diamond cubic Si (Fd-3m) by DFT (LDA) -> Voigt–Reuss–Hill shear modulus 63.94 GPa, E<sub>VRH</sub> 157.0 GPa, elastic stiffness c11 161.2 GPa, elastic stiffness c12 63.59 GPa, elastic stiffness c44 76.60 GPa; vs measured: shear modulus = 68.1 GPa (treated as isotropic solid), Young's modulus = 163 GPa, C11 = 165.8 GPa (single crystal, 300 K), C12 = 63.5 GPa (single crystal, fitted to measured unstressed surface wave velocities, acoustic microscopy SAW velocities), C44 = 80 GPa (cubic, single crystal, 298 K, adiabatic)
Co<sub>2</sub>NiRuSi<sub>8</sub> (R3m), +0.75% biaxial strain in the (0001) plane by DFT-PBE -> strain along the (0001) plane normal -0.577 %
alpha-cuprous tetrachloroaluminate, +1.5% shear strain between [001] and [110] by DFT-r2SCAN -> harmonic average of the effective mass of holes over crystal directions 2.812 m_e
B1 zirconium(III) nitride, +1.2% biaxial strain in the (001) plane by PBEsol+SOC -> density of states within about 0.2 eV of the Fermi energy 0.341 states/eV per atom, ⟨v<sub>F</sub>⟩ 9.845 10⁵ m/s
Ag<sub>5</sub>CuSn<sub>2</sub> (Pmm2), +3% biaxial strain in the (001) plane, other dimensions held by DFT-PBEsol -> density of states within about 0.2 eV of the Fermi energy 0.271 states/eV per atom, mean biaxial stress (tension positive) 5.678 GPa
AuInPd<sub>2</sub> (Fm-3m) by DFT-PBEsol -> atomic volume 16.3 Å3/atom
TaNbO5 (P2/m), -1.5% biaxial strain in the (100) plane by PBE0@PBE -> computed band-gap energy 5.33 eV
rutile titanium(IV) oxide (P4<sub>2</sub>/mnm) by DFT-PBE -> Voigt–Reuss–Hill shear modulus 109.0 GPa, E<sub>VRH</sub> 278.4 GPa, elastic stiffness c11 257.9 GPa, elastic stiffness c12 169.1 GPa, elastic stiffness c13 147.0 GPa; vs measured: shear modulus = 115 GPa (rutile, isotropic average), Young's modulus = 290 GPa (rutile), C11 = 273 GPa (rutile, single crystal, 293 K), C12 = 176 GPa (rutile, single crystal, 293 K), C13 = 146 GPa